CoPt2Fe2 (#107) / LDA / DOS within ~0.2 eV of EF 0.870 states/eV per atom / spin polarisation in the vicinity of the Fermi level -44.35 % / highest spin magnetic moment among all atomic sites 2.901 μB
W3TiSi8 (#123) / AM05 / DOS within ~0.4 eV of EF 0.223 states/eV per atom
SnSeS4 (#10) / BEEF-vdW / lowest zone-center optical phonon frequency (negative if imaginary) -93.10 cm-1
Li2TlPO4 (#121), -0.5% [100] uniaxial strain / HSE (remark: without LO-TO splitting) / highest phonon wavenumber at q = 0 (without LO–TO splitting) 1000 cm-1
Al6PAs2Sb3 (#156), (0001) in-plane biaxial strain of +1.5% / PET-OMat-S (machine-learned potential) / κl,avg (300 K) 18.31 W/m·K / κL perpendicular to c at 300 K 21.75 W/m·K / κL,c(300 K) 11.43 W/m·K / average lattice thermal conductivity of the isotopically pure crystal at 300 K 18.50 W/m·K
Sr2LaHfO6 (#12) / r²SCAN / calculated band gap Eg 0.0 eV
ScAlO3 (P21/m), -3% biaxial strain in the (100) plane / MACE-MPA-0 (machine-learned potential) / atomic volume 12 A^3/atom; vs experiment: unstrained ScAlO3 (Pnma): volume = 9.30 Å³/atom (293 K, diffraction)
rutile SnO2 (#136) / GGA-PBEsol (remark: doubtful) / mean high-frequency relative permittivity 4.698 / n∞ (orientational average) 2.168; vs experiment: electronic permittivity = 4 (rutile), refractive index = 1.997 (at 589 nm)
In2GaP2As (#8) / r²SCAN / calculated smallest direct gap 0.842 eV
TaNb2Ti2Mo (Cmmm) / MACE-MPA-0 (machine-learned potential) / enthalpy of formation 0.0 eV/atom
Al2S3 (R-3) / r²SCAN / lowest zone-center optical phonon frequency (negative if imaginary) 171.1 cm-1 / mean high-frequency relative permittivity 6.008 / n∞ (orientational average) 2.451 / signed birefringence (nε − nω) -0.049
Ni2InSn (#63) / GGA-PBEsol / atomic volume 15 A^3/atom
LaLuNb2O8 (I-4), on the lattice of LaScNb2O8 / HSE / calculated band gap Eg 5.6 eV
half-Heusler LuNiSb (#216), at a pressure of 4 GPa / optB86b-vdW / atomic volume 19 A^3/atom; vs experiment: LuNiSb (F-43m) at ambient pressure: volume = 20.04 Å³/atom (diffraction)
Ba2SrMg (#123) / PET-MAD-S 1.6 (machine-learned potential) / c44 10.26 GPa / polycrystalline Poisson's ratio ν (Hill average) 0.210 / isotropic aggregate VP 2.530 km/s / aggregate shear-wave velocity VS 1.533 km/s / Debye temperature ΘD from the average sound velocity 135.4 K
MgZn2SSe2 (I-4m2), +2% biaxial strain in the (100) plane / N12-SX / calculated band gap Eg 2.9 eV
CsLiH2 (#160) / mBEEF (remark: doubtful) / harmonic average of the effective mass of holes over crystal directions 1.260 m_e
A15 V3Al, +1.5% [110] uniaxial strain / optB86b-vdW / DOS within ~0.2 eV of EF 1.656 states/eV per atom / highest spin magnetic moment among all atomic sites 0.000 μB / energy relative to the unstrained structure -3.385 meV/atom / uniaxial stress (+ tensile, − compressive) 0.321 GPa
BaCu2AsP (I4mm) / GGA-PBEsol (remark: without LO-TO splitting) / highest phonon wavenumber at q = 0 (without LO–TO splitting) 272 cm-1
SrZrO3 (#148) / HSE / calculated band gap Eg 6.3 eV
LaCuSnS3 (#11) / r²SCAN (remark: doubtful: it relaxed to a cell whose proportions differ from the given one's by over 8%) / static εr 17
In4P3Sb (P3m1) / MACE-MPA-0 (machine-learned potential) / atomic volume 29 A^3/atom
NaTaO3 (#65) / HSE / enthalpy of formation -2.7 eV/atom; vs experiment: NaTaO3 (orthorhombic perovskite, Pnma): formation enthalpy = -1378 kJ/mol (powder, 298 K, oxide melt solution calorimetry with thermochemical cycle)
Mg2Rh3In (#65) / r²SCAN / atomic volume 15 A^3/atom
Ru2CuAl (P4mm) / PET-MAD-S 1.6 (machine-learned potential) / atomic volume 13 A^3/atom
Mg3VO4 (#13) / AK13 / highest spin magnetic moment among all atomic sites 2.686 μB
Li2MgSnSe4 (#10) / HSE / atomic volume 21 A^3/atom
ZrGeO4 (#119) / r²SCAN / lowest zone-center optical phonon frequency (negative if imaginary) 155.2 cm-1
BaSrCdAs2 (#36) / HSEsol (remark: without LO-TO splitting) / highest phonon wavenumber at q = 0 (without LO–TO splitting) 180 cm-1
Mn2RhB2 (#65) / HSE / calculated band gap Eg 0.0 eV
Ta2VN3 (#190) / HSE / c33 708.5 GPa / c44 199.9 GPa / polycrystalline Poisson's ratio ν (Hill average) 0.247 / isotropic aggregate VP 6.996 km/s / aggregate shear-wave velocity VS 4.056 km/s / Debye temperature ΘD from the average sound velocity 611.0 K
GaAl4P2As3 (#119) / HSE / calculated band gap Eg 2.2 eV